Compound	Symmetry	Case	Theory	Remark	Result	observed
Nb4Ta3Mo2	P-3m1	at 8 GPa	HSE06 hybrid DFT	-	theoretical band gap 0.00 eV	-
Be2CuGaTe4	I-42m	-	DFT-LDA	-	harmonic mean of the directional hole effective masses 0.228 mₑ	-
WTiSn2Se8	C2/m	(001)-plane biaxial strain: +1%, cell clamped out of plane	r2SCAN meta-GGA	-	ΔE vs. the undeformed cell 1.060 meV/atom; mean in-plane stress σ_∥ (positive = tensile) 0.708 GPa	-
Sc2Rh4Pd2B	I4/mmm	-	DFT-LDA	-	density of electronic states g(E) within roughly 0.2 eV on either side of the Fermi level 0.873 states/eV per atom	-
TaP	Cmcm	+2% biaxial strain in the (001) plane	r2SCAN meta-GGA	-	volume per atom 16.1 Å^3/atom	-
Ga2Al4P3Sb3	P-4m2	ordered P-4m2 structure with 44% unlike-atom pairs	DFT (PBEsol)	-	volume per atom 24.4 Å^3/atom	-
Co4PtPd3	R3m	-	DFT (PBEsol)	-	ρ 12.15 g/cc; ⟨d_NN⟩ 2.507 Å; lattice parameter a 2.646 Å; c lattice constant 50.72 Å; mean Pd-site bond distance (CN = 12) 2.676 Å	-
C6H11NO2	P-1	+1.5% [010] uniaxial strain, lateral dimensions fixed	r2SCAN+D3(BJ)-ATM	doubtful: a label or description may not fit the structure that was computed	theoretical smallest valence-to-conduction band gap at the same k-point 5.362 eV	-
CrGaBr2F	P4/mmm	no spin	DFT (PBEsol)	-	lattice parameter a 5.087 Å; c lattice constant 3.765 Å; ρ 5.122 g/cc; ⟨d_NN⟩ 2.403 Å	-
YAuO2	P63/mmc	+1.5% uniaxial strain along [11-20]	PET-OMAD-S+D3(BJ) (machine-learned potential)	-	ΔE vs. the undeformed cell 1.574 meV/atom; uniaxial normal stress (compression negative) 2.067 GPa	-
FeCo2Al4	I4/mmm	-	MACE-MPA-0 (machine-learned potential)	-	heat of formation -0.44 eV atom⁻¹	-
C5H14ClN3	P2_1/c	at a pressure of 8 GPa	HSE06+D3	-	volume per atom 6.6 Å^3/atom	C5H14ClN3 (P21/c) at ambient pressure: volume = 8.91 Å³/atom (120 K, diffraction)
NiNb	Pm-3m	-	HISS	-	volume per atom 14.1 Å^3/atom	-
GeSnC	Imma	-	r2SCAN+SOC	-	theoretical band gap 0.00 eV	-
MgZnBiSbN4	Pc	under biaxial strain of +1% in the (001) plane	r2SCAN meta-GGA	-	lattice parameter a 5.628 Å; cell parameter along the b axis 5.897 Å; c lattice constant 9.122 Å; ρ 6.638 g/cc; ⟨d_NN⟩ 2.062 Å; distance from antimony to the closest atom in its first coordination shell 1.992 Å	-
FeGa12	Im-3	-	PBEsol+DMFT	-	largest long-lived d-shell local moment in the paramagnetic state 0.506 μB; highest instantaneous on-site magnetic moment of the d electrons 1.901 μB; mass enhancement m*/m 1.252	-
Ba4Hf3Te10	I4/mmm	-	PET-MAD-S 1.6 (machine-learned potential)	-	volume per atom 36.6 Å^3/atom	-
Rb3AuGe4	Pmmn	lattice fixed to that of Cs3AuGe4	r2SCAN meta-GGA	doubtful	m_e* 0.38 mₑ	-
C8H18N2Te4	C2/m	-	vdW-DF3-opt1	-	theoretical smallest valence-to-conduction band gap at the same k-point 0.938 eV	-
Mn3Ge	I4/mmm	-	vdW-DF-cx	-	density of electronic states g(E) within roughly 0.2 eV on either side of the Fermi level 0.652 states/eV per atom; Fermi velocity averaged over the Fermi surface 2.644 10⁵ m/s; DOS spin polarization near E_F -52.54 %; highest spin magnetic moment among all atomic sites 2.574 μB	ordered moment = 3.4 μB (D0_22, for Mn, 298 K, composition Mn3.4Ge, site I)
thoreaulite (Ta2SnO6)	-	uniaxial [010] strain of -2%	r2SCAN+D3(BJ)-ATM	-	volume per atom 12.8 Å^3/atom	unstrained Ta2SnO6 (Cc): volume = 12.85 Å³/atom (diffraction)
Mg2La3YO8	Amm2	-	r2SCAN meta-GGA	-	E_onset (α = 10 μm⁻¹) 5.124 eV; reflectivity R(λ = 589 nm) 13.31 %; optical constant n at 589 nm 2.149; extinction coefficient k at 589 nm 0.000; optical constant n at 193 nm 2.590; extinction coefficient k at 193 nm 1.108	-
BaPt3Cu2	P6/mmm	-	PBEsol+SOC	-	density of electronic states g(E) within roughly 0.2 eV on either side of the Fermi level 0.550 states/eV per atom	-
Mn3Pd4In	I4/mmm	-	MACE-MPA-0 (machine-learned potential)	not the ground state	heat of formation -0.33 eV atom⁻¹	-